Computed values

When ZnS2 (Pa-3) (on the r2SCAN structure) is calculated with G₀W₀@r²SCAN, plus r²SCAN's shift by spin-orbit coupling, the computed lowest direct bandgap is 3.10 eV. Measurements on VOCl (Pmmn) find a band gap of 2.1 eV. When vanadium(III) oxychloride (VOCl) (Pmmn) (on the r2SCAN+U+rVV10 structure) is calculated with HISS, the computed lowest direct bandgap is 4.47 eV. We ran MS2 on Ca2Ge (Pnma) and found that its computed lowest direct bandgap is 0.48 eV. Experimentally, AlP (F-43m) has a smallest direct gap of 3.55 eV (300 K). We ran B3LYP on zinc-blende AlP (F-43m) and found that its computed lowest direct bandgap is 4.38 eV. We ran r²SCAN0 on indium(III) chloride (InCl3) (C2/m) and found that its computed lowest direct bandgap is 6.36 eV. When Ag2VI3O11 (Pbca) is calculated with DFT-HSE06, the computed lowest direct bandgap is 2.73 eV. We ran mTASK on Pb2(VO)3(SeO3)5 (Pnma) (on the r2SCAN+U structure) and found that its computed lowest direct bandgap is 2.42 eV. Experiment gives Tl2CdSnSe4 (I-42m) a band gap of 1.39 eV (optical). When Tl2CdSnSe4 (I-42m) (on the r2SCAN+rVV10 structure) is calculated with HISS, the computed lowest direct bandgap is 1.25 eV. In experiments on AgBiP2Se6 (R-3), the smallest direct gap is 1.67 eV (20 K, micro-thermoreflectance). We ran HSE06+D3 on AgBiP2Se6 (R-3) and found that its computed lowest direct bandgap is 2.07 eV. When La2O3 (C-form, Ia-3) is measured, the optical gap is 5.6 eV (film, onset of strong absorption, UV absorption edge). We ran PBE+D3 on hexagonal lanthana and found that its computed lowest direct bandgap is 3.97 eV. When A15 trichromium silicide is calculated with B3LYP, the computed lowest direct bandgap is 0.66 eV. Measurements on Cs3Bi2I6Cl3 (P-3m1) find an optical gap of 2.07 eV. We ran LC-ωPBE on Cs3Bi2I6Cl3 (P-3m1) (on the r2SCAN+rVV10 structure) and found that its computed lowest direct bandgap is 6.91 eV. When Nb3Br8 (R-3m) is measured, the optical gap is 0.37 eV (layer-dimerized low-temperature phase, single crystal, FTIR transmission spectroscopy). We ran revPBE on β-triniobium octabromide (remark: it relaxed far from the starting structure) and found that its computed lowest direct bandgap is 0.45 eV. We ran r²SCAN+rVV10 on CdI2-type VCl2 (P-3m1) and found that its computed lowest direct bandgap is 2.51 eV. Experiment gives Tm2CdS4 (Fd-3m) an optical gap of 2.4 eV (spinel, approximate, optical absorption). We ran r²SCANh on Tm2CdS4 (Fd-3m) (on the r2SCAN structure) (remark: 4f levels left out) and found that its computed lowest direct bandgap is 2.20 eV. When layered monoclinic germanium disulfide (on the r2SCAN+rVV10 structure) is calculated with DD-RSH-CAM with spin-orbit coupling, the computed lowest direct bandgap is 4.38 eV.